Simulation summary

In<sub>4</sub>P<sub>6</sub>S<sub>18</sub> (space group P2<sub>1</sub>/c), on the r2SCAN+rVV10 structure / G0W0 and the Bethe-Salpeter equation, for the lowest exciton, which may be dark or indirect (remark: estimated for the indirect exciton, with the direct one at 2.76 eV) / calculated E<sub>g</sub> (optical) 2.69 eV
Cd<sub>4</sub>As<sub>2</sub>I<sub>3</sub> (space group Pa-3) / OFR2 / volume 30 Å^3/atom [measured: volume 30.46 Å³/atom (diffraction)]
YCsTe<sub>3</sub>O<sub>8</sub> (space group R-3) / revTPSS / volume 17 Å^3/atom [measured: volume 17.48 Å³/atom (298 K, diffraction)]
zinc-blende AlAs (space group F-43m), on the r2SCAN structure / G₀W₀@r2SCAN, plus r2SCAN's shift by spin-orbit coupling / calculated minimum direct band gap 3.10 eV [measured: smallest direct gap 3.13 eV (Γ point)]